cation-ordered orthorhombic zinc titanium nitride(010) slab, outermost layer ZnTiN2, subsurface ZnTiN2, pattern: 1 of 2 that end so, from the bulk band edges | HSE06 | E_vac − E_VBM 5.31 eV
cubic Cu2O (red copper oxide) in Pn-3m, (111)-oriented surface, outermost layer O, subsurface 4 Cu, from the bulk band edges | r²SCAN | E_vac − E_VBM 4.87 eV; vs lab value: ionisation energy 5.78 eV ((111) face, 90 K, 6 eV laser photoemission)
orthorhombic Sr3MgGe2(121) slab in Ibam, outermost layer Sr, subsurface Sr, from the bulk band edges | r²SCAN | E_vac − E_VBM 2.15 eV
trigonal KNaThF6(10-10) slab in P-3, outermost layer F, subsurface half a plane of Na and F, from the bulk band edges | r²SCAN | E_vac − E_VBM 8.19 eV